Calculated properties

Within DFT-HSE06, B33 NiTi (space group Cmcm, No. 63) is found to have an atomic volume of 13 A^3/atom. In the lab, NiTi (P21/m) shows a volume of 13.73 Å³/atom (diffraction).
Within DFT-r2SCAN, SrBi2O6 (space group P-31m) is found to have an atomic volume of 16 A^3/atom. In the lab, it shows a volume of 15.77 Å³/atom (diffraction).
MoGe2 (space group P6222) was studied in DFT-r2SCAN, where its atomic volume equals 15 A^3/atom. In the lab, MoGe2 (Pnma) shows a volume of 15.65 Å³/atom (diffraction).
Cu2TeBr6 (space group R-3, No. 148) (+2.4% [1-100] uniaxial strain) was studied in rVV10, where its atomic volume equals 29 A^3/atom.
SrLu2S2H4 (space group I4/mmm, No. 139) (+0.5% [100] uniaxial strain) was studied in DFT-r2SCAN, where its atomic volume equals 15 A^3/atom.
In3AlP2As2 (space group Amm2, No. 38) (+0.5% [001] uniaxial strain) was studied in DFT-PBEsol, where its atomic volume equals 25 A^3/atom.
Within DFT-HSE06, LaRhAu2 (space group I4/mmm, No. 139) is found to have an atomic volume of 20 A^3/atom.
β-cristobalite-type GeO2 (space group I-42d, No. 122) was studied in DFT-HSE06, where its atomic volume equals 17 A^3/atom. In experiments on GeO2 (P42/mnm), the volume is 9.21 Å³/atom (diffraction).
Zr3RhAl3Ge2 (space group P-62m, No. 189) was studied in DFT-PBEsol, where its atomic volume equals 17 A^3/atom.
Fe2Rh6Al3Ga (space group I4mm, No. 107) was studied in DFT-PBEsol, where its atomic volume equals 13 A^3/atom.
Ba2LaTaO6 (space group R-3, No. 148) (+1.6% [1-100] uniaxial strain) was studied in r²SCAN-L, where its atomic volume equals 16 A^3/atom.
Within r²SCAN+D3(BJ), HfTa2N (space group P4/nmm, No. 129) (pressure: 4 GPa) is found to have an atomic volume of 15 A^3/atom.
Within DFT-PBEsol, MgScNO (space group P4/mmm, No. 123) (-2.4% [001] uniaxial strain) is found to have an atomic volume of 10 A^3/atom.
Within HISS+SOC, Cu3Ni3Sn2 (space group Fmmm, No. 69) (remark: doubtful: it relaxed to a cell whose proportions differ from the given one's by over 8%) is found to have an atomic volume of 13 A^3/atom.
Ga6P2AsSb3 (space group P3m1, No. 156) was studied in PET-OMat-S (machine-learned potential), where its atomic volume equals 26 A^3/atom.
Within rVV10, CAl4Cl6O (space group R3m, No. 160) is found to have an atomic volume of 26 A^3/atom.
YScAg2S4 (space group Cmm2, No. 35) was studied in r²SCAN+rVV10, where its atomic volume equals 20 A^3/atom.
Within r²SCAN+D3(BJ)-ATM+SOC, Sc6In4GaSn (space group I4/mmm, No. 139) is found to have an atomic volume of 21 A^3/atom.
Al2O3 (space group Pnma, No. 62) was studied in DFT-r2SCAN (remark: doubtful: two programs disagree under PBEsol), where its atomic volume equals 11 A^3/atom. In experiments on Al2O3 (R-3c), the volume is 8.49 Å³/atom (298 K, diffraction).
LuScCu2O2Te2 (space group P4mm, No. 99) was studied in BLYP+U, where its atomic volume equals 19 A^3/atom.
Within GFN1-xTB (tight binding), ordered Ge0.625Si0.375 (space group Cm, No. 8) (-2% biaxial strain parallel to (010)) is found to have an atomic volume of 23 A^3/atom.
Within OFR2, Mg2VO4 (space group C2/m) is found to have an atomic volume of 11 A^3/atom.
Within MACE-MPA-0 (machine-learned potential), SrO2 (space group Immm, No. 71) is found to have an atomic volume of 16 A^3/atom. As measured, SrO2 (I4/mmm) has a volume of 13.76 Å³/atom (diffraction).
Sn2GeSi5 (space group Cmm2) was studied in DFT-PBEsol, where its atomic volume equals 24 A^3/atom.